DFT-HSE06 run on Au-In-Al compound Au3InAl (#11), (010)-oriented surface, 8.5 Å film (remark: doubtful: it includes the strain energy of another functional's geometry) finished: γ_surf = 0.77 J m⁻²
DFT-HSE06 run on TiZrSi2O8 (#8), tantalum substitutional on titanium (Ta_Ti), 1 in 4 (remark: doubtful: it includes the strain energy of another functional's geometry) finished: substitutional energy = 1.37 eV
DFT-r2SCAN run on manganese zirconium tungsten oxide (Mn2ZrWO8) (#65) (remark: not the ground state) finished: formation energy per atom = -2.52 eV/atom
DFT-HSE06 run on Mo-Cr compound Mo4Cr (#87), (110)-oriented surface, 14.6 Å film finished: work function φ = 3.91 eV
DFT-PBEsol run on Rb2CaZn2S4 (C2/m) finished: average electron effective mass = 0.27 m_e
DFT-PBEsol run on SrV2MoO8 (C2/m) finished: V/N = 14.8 Å³ per atom
TM run on platinum (#194), (10-10)-oriented surface, 9.5 Å film (remark: doubtful: it includes the strain energy of another functional's geometry) finished: γ_surf = 1.82 J m⁻²; vs measured: Pt (Fm-3m): mean surface energy = 2.28 J/m² (polycrystal)
DFT-PBEsol run on ScPt2In (P4/mmm), (110) surface, 7.3 Å film finished: D(E) averaged from about 0.2 eV below to about 0.2 eV above E_F = 0.355 states/eV per atom
DFT-HSE06 run on lithium metazirconate (#65) finished: formation energy per atom = -2.89 eV/atom; vs measured: Li2ZrO3 (C2/c): formation enthalpy = -1757.3 kJ/mol (298 K)
r2SCAN+rVV10+SOC run on La2AlSi (Pmc21), (010) surface, 12.1 Å film finished: D(E) averaged from about 0.2 eV below to about 0.2 eV above E_F = 1.014 states/eV per atom
DD-RSH-CAM run on ZnMoO4 (P2/c), Sb substituting for Mo, 1 in 4 finished: calculated largest energy gap near the Fermi level = 2.661 eV, calculated occupied-unoccupied gap = 0.929 eV, total spin magnetic moment of the cell = 1 Bohr magnetons, largest on-site spin moment = 0.456 Bohr magnetons; vs measured: undoped ZnMoO4 (P2/c): band gap = 3.17 eV (powder, diffuse reflectance)
MACE-MPA-0 (machine-learned potential) run on Nb2Li2Se3S (#156), (11-20)-oriented surface, 8.6 Å film finished: γ_surf = 0.93 J m⁻²
DFT-PBEsol run on In6GaAs7 (I-4m2), neutral Li interstitial, 28-atom cell, from the pure elements finished: defect formation energy = -0.20 eV
HSE03 run on Hf-Rh-Pd-Sn compound HfRhPdSn (#216), (110)-oriented surface, 4.6 Å film finished: work function φ = 3.99 eV
r2SCAN+D3(BJ) run on WMoSSe3 (P21/m) finished: lattice parameter along the a axis = 5.657 angstrom, lattice constant b = 3.269 angstrom, c = 12.92 angstrom, ρ_calc = 7.627 g/cm^3, avg. NN distance r_NN = 2.463 angstrom, conventional unit cell angle β = 90.45 deg
HSE06+D3 run on InSbS (#12) finished: V/N = 30.6 Å³ per atom
vdW-DF run on Cs-Rb-Sn-Bi compound CsRbSn2Bi2 (#8) (remark: doubtful: it includes the strain energy of another functional's geometry) finished: formation energy per atom = -0.39 eV/atom
DFT (LDA) run on InGeTe3 (#162) finished: V/N = 29.6 Å³ per atom
MS-PBEl run on Al2SiSe (#122) finished: average electron effective mass = 0.37 m_e
DFT-r2SCAN run on W-Cr compound W8Cr (#139), (110)-oriented surface, 13.2 Å film finished: D(E) averaged from about 0.2 eV below to about 0.2 eV above E_F = 0.621 states/eV per atom
WC run on Sc-Ru-Co compound Sc2RuCo (#225), (110)-oriented surface, 8.8 Å film finished: D(E) averaged from about 0.2 eV below to about 0.2 eV above E_F = 1.100 states/eV per atom
DFT-PBEsol run on Pd-Ni-Au compound Pd2NiAu (#123) (remark: without LO-TO splitting) finished: highest optical phonon frequency at Γ = 241 1/cm
HISS run on cadmium mercury selenide (CdHg2Se3) (#9), (010)-oriented surface, 19.5 Å film (remark: doubtful: it includes the strain energy of another functional's geometry) finished: γ_surf = 0.28 J m⁻²
DFT-PBEsol run on Co5Pd4Ni3 (Cm), neutral Co vacancy (next to 6 Co, 1 Ni and 5 Pd), 36-atom cell finished: mean outward displacement of first-shell atoms from the defect site = 0.004 angstrom, largest displacement magnitude among host-lattice atoms = 0.102 angstrom
DFT-HSE06 run on AuCu3-type Tl3Yb, (111)-oriented surface, 5.4 Å film finished: work function φ = 3.52 eV
B1WC run on CoPb2TeO6 (#12), neutral missing lead atom (v_Pb), 30-atom cell finished: calculated occupied-unoccupied gap = 0.823 eV, total spin magnetic moment of the cell = 11 Bohr magnetons, largest on-site spin moment = 2.989 Bohr magnetons
HSE06+D3(BJ) run on hafnium titanium sulfide (HfTi2S6) (#12) finished: calculated E_gap = 0.97 eV
DFT-HSE06 run on caesium zirconate (#63), neutral missing oxygen atom (v_O) (6-fold site), 36-atom cell, from the pure elements (remark: doubtful: it includes the strain energy of another functional's geometry) finished: defect formation energy = 6.25 eV
MACE-MPA-0 (machine-learned potential) run on titanium gallium oxide (Ti6Ga2O) (#225), (111)-oriented surface, 4.6 Å film finished: γ_surf = 2.03 J m⁻²
PET-OMat-S (machine-learned potential) run on hexagonal sodium phosphide finished: V/N = 23.6 Å³ per atom; vs measured: volume = 23.32 Å³/atom (165 K, diffraction)
DFT-r2SCAN run on Mg-Y-Sn compound MgY2Sn9 (#123), hafnium substitutional on yttrium (Hf_Y), 1 in 4 finished: lattice parameter along the a axis = 4.640 angstrom, c = 14.17 angstrom, average distance from the dopant site to its 12 nearest neighbors = 3.274 angstrom, ΔV/V (per-atom volumes) = -1.297 %
DFT-r2SCAN run on Ba2Pd4SbBi3 (#21), germanium substitutional on bismuth (Ge_Bi) (4-fold site), 1 in 9 finished: D(E) averaged from about 0.4 eV below to about 0.4 eV above E_F = 0.496 states/eV per atom